Calculated properties

| Formula | Symmetry | Case | Method | Mean lattice thermal conductivity in r2SCAN with dispersion forces at 300 K [W/(m K)] | Lattice thermal conductivity in its worst direction at 300 K by the Boltzmann equation in r2SCAN [W/(m K)] | Ratio of the best direction's lattice thermal conductivity to the worst's at 300 K by the Boltzmann equation in r2SCAN | Mean width of the phonons, as a share of their frequency, at 300 K by the Boltzmann equation in r2SCAN [%] | Share of the lattice thermal conductivity that is tunnelling between modes at 300 K by the Boltzmann equation in r2SCAN [%] | expt. |
|---|---|---|---|---|---|---|---|---|---|
| Cs3SbTe4 | Pnma | temperature: 300 | Boltzmann equation in r2SCAN+rVV10 | 0.24 | 0.20 | 1.37 | 6.56 | 48.12 | - |
| SnHgTl₂Te₄ | No. 121 | temperature: 300 | Boltzmann equation in r2SCAN+rVV10 | 0.30 | 0.24 | 1.82 | 7.89 | 22.58 | - |
| HfBeSe₂ | No. 186 | temperature: 300 | Boltzmann equation in r2SCAN+rVV10 | 22.7 | 15.49 | 1.70 | 0.44 | 0.18 | - |
| SnCdRb₂Te₄ | No. 121 | temperature: 300 | Boltzmann equation in r2SCAN+rVV10 | 0.99 | 0.76 | 1.88 | 2.42 | 7.20 | - |
| Ga₂TlKTe₃ | No. 10 | temperature: 300 | Boltzmann equation in r2SCAN+rVV10 | 0.35 | 0.31 | 1.40 | 5.04 | 40.51 | - |
| Ga₂BaTe₄ | No. 125 | temperature: 300 | Boltzmann equation in r2SCAN+rVV10 | 1.91 | 1.46 | 1.94 | 1.35 | 4.48 | - |
| CuPt-ordered In2AsP | R3m | temperature: 300 | Boltzmann equation in r2SCAN+rVV10 | 32.6 | 32.43 | 1.01 | 0.80 | 0.00 | - |
| Sn₂PdTl₂Cs₂Te₉ | No. 69 | temperature: 300 | Boltzmann equation in r2SCAN+rVV10 | 0.35 | 0.27 | 1.75 | 6.82 | 38.79 | - |
| VTaCs₆Te₈ | No. 31 | temperature: 300 | Boltzmann equation in r2SCAN+rVV10 | 0.18 | 0.16 | 1.21 | 7.14 | 62.35 | - |
| Ga₇InSe₁₁ | No. 1 | temperature: 300 | Boltzmann equation in r2SCAN+rVV10 | 1.16 | 1.00 | 1.30 | 2.20 | 12.00 | - |
| Ga₂ZnGeP₄ | No. 121 | temperature: 300 | Boltzmann equation in r2SCAN+rVV10 | 59.0 | 58.73 | 1.01 | 0.57 | 0.36 | - |
| 2H-tungsten disulphide | - | temperature: 300 | Boltzmann equation in r2SCAN+rVV10 | 132.5 | 1.90 | 104.29 | 0.10 | 0.00 | thermal conductivity = 53 W/(m K) (bilayer) |
| MoWS₄ | No. 51 | temperature: 300 | Boltzmann equation in r2SCAN+rVV10 | 59.8 | 3.09 | 32.94 | 0.17 | 0.08 | - |
| sphalerite (zinc(II) sulfide) | - | temperature: 300 | Boltzmann equation in r2SCAN+rVV10 | 38.3 | 38.32 | 1.00 | 1.53 | 1.14 | thermal conductivity = 27 W/(m K) (300 K) |
| AlSiS | No. 166 | temperature: 300 | Boltzmann equation in r2SCAN+rVV10 | 28.4 | 3.27 | 12.53 | 0.50 | 0.00 | - |
| chalcopyrite zinc germanium arsenide | No. 122 | temperature: 300 | Boltzmann equation in r2SCAN+rVV10 | 20.6 | 20.27 | 1.05 | 0.74 | 1.10 | thermal conductivity = 0.11 W/(cm K) (300 K) |